DFT results

DFT-PBEsol predicts that Heusler NbRu2Al (+1% axial strain in the [111] direction) has an atomic volume of 14 A^3/atom. Experimentally, unstrained NbRu2Al (Fm-3m) has a volume of 14.43 Å³/atom (diffraction). HSE12s predicts that orthorhombic Cu2GeSe3 in Imm2 has an atomic volume of 22 A^3/atom. In experiments on Cu2GeSe3 (Cc), the volume is 21.48 Å³/atom (293 K, diffraction). MS2 gives InGaAl2As2Sb2 in P2 an atomic volume of 27 A^3/atom. DFT (LDA) predicts that Mg3CdS4 in P-43m (-1.5% uniaxial strain along [001]) has an atomic volume of 23 A^3/atom. SevenNet-0+D3(BJ) (machine-learned potential) gives LaInOSe2 in Aem2 an atomic volume of 22 A^3/atom. PET-OMAD-S (machine-learned potential) gives Ti2W in I4/mmm an atomic volume of 16 A^3/atom. DFT-r2SCAN gives MgCd2O3 (magnesium cadmium oxide) in P-3m1 an atomic volume of 12 A^3/atom. DFT-HSE06 predicts that tantala in Pmmn (at 10 gigapascals) has an atomic volume of 13 A^3/atom. As measured, Ta2O5 (Pmmm) at ambient pressure has a volume of 12.73 Å³/atom (diffraction). PET-OMat-S (machine-learned potential) gives CaZrO3 in R-3 an atomic volume of 14 A^3/atom. Measurements on CaZrO3 (Pm-3m) find a volume of 12.99 Å³/atom (diffraction). DFT-r2SCAN predicts that Zn2SiO4 in I-42m has an atomic volume of 12 A^3/atom. Experimentally, Zn2SiO4 (R-3) has a volume of 12.46 Å³/atom (diffraction). rev-vdW-DF2 predicts that scheelite-type LuVO4 in I41/a (at 10 GPa) has an atomic volume of 11 A^3/atom. As measured, LuVO4 (I41/amd) at ambient pressure has a volume of 12.80 Å³/atom (298 K, diffraction). HISS predicts that SnHg4Se4Te in I-4m2 has an atomic volume of 32 A^3/atom. DFT (LDA) predicts that bismuth oxysulfide in Pnnm (remark: doubtful) has an atomic volume of 17 A^3/atom. DFT-PBEsol predicts that Li3CrMo2O6 (lithium chromium molybdenum oxide) in C2/m (remark: not the ground state) has an atomic volume of 9 A^3/atom. DFT-HSE06 gives BaAuSi (barium gold silicide) in P-6m2 an atomic volume of 27 A^3/atom. DFT-PBEsol predicts that Y6Al2O (yttrium aluminum oxide) in Fm-3m has an atomic volume of 23 A^3/atom.